Calculated properties

NiAs-type magnesium telluride in P63/mmc, ε_biax = +4.5% in the (0001) plane by PET-OMAD-S (machine-learned potential) → mean atomic volume 27.3 A^3/atom [experimental value: unstrained MgTe (P63mc): volume 32.42 Å³/atom (diffraction)]
CuAu-ordered copper indium disulfide, uniaxial [110] strain of +0.5% by r2SCAN → mean atomic volume 21.2 A^3/atom [experimental value: unstrained CuInS2 (I-42d): volume 21.04 Å³/atom (diffraction)]
Al4AsGa2P5 in P3m1 by PET-OMAD-S (machine-learned potential) → mean atomic volume 20.7 A^3/atom
zinc(II) selenide in R3m, ε_biax = +1% in the (0001) plane by HSE06 → mean atomic volume 23.5 A^3/atom [experimental value: unstrained ZnSe (F-43m): volume 22.76 Å³/atom (diffraction)]
Bi2O6U in P-3m1, ε_biax = +1% in the (0001) plane by SevenNet-0+D3(BJ) (machine-learned potential) → mean atomic volume 14.1 A^3/atom
tetragonal silver indium diselenide by LDA → mean atomic volume 26.5 A^3/atom [experimental value: volume 27.00 Å³/atom (diffraction)]
Au6TiY2 in P6/mmm by PBEsol → mean atomic volume 19.2 A^3/atom
Cu5Nb3 in P4/mmm by PBEsol → mean atomic volume 13.7 A^3/atom
SC16 gallium(III) arsenide by PET-MAD-S 1.6 (machine-learned potential) → mean atomic volume 21.1 A^3/atom [experimental value: GaAs (F-43m): volume 22.59 Å³/atom (diffraction)]
As3Ga2In4N3 in P3m1, ε_biax = +2.25% in the (0001) plane by PBEsol → mean atomic volume 20.3 A^3/atom
B3Hf2Nb2 in C2/m, ε_biax = +1% in the (001) plane by r2SCAN → mean atomic volume 14.9 A^3/atom
Mg3S4SeSr3Te in C2 by PBEsol → mean atomic volume 23.8 A^3/atom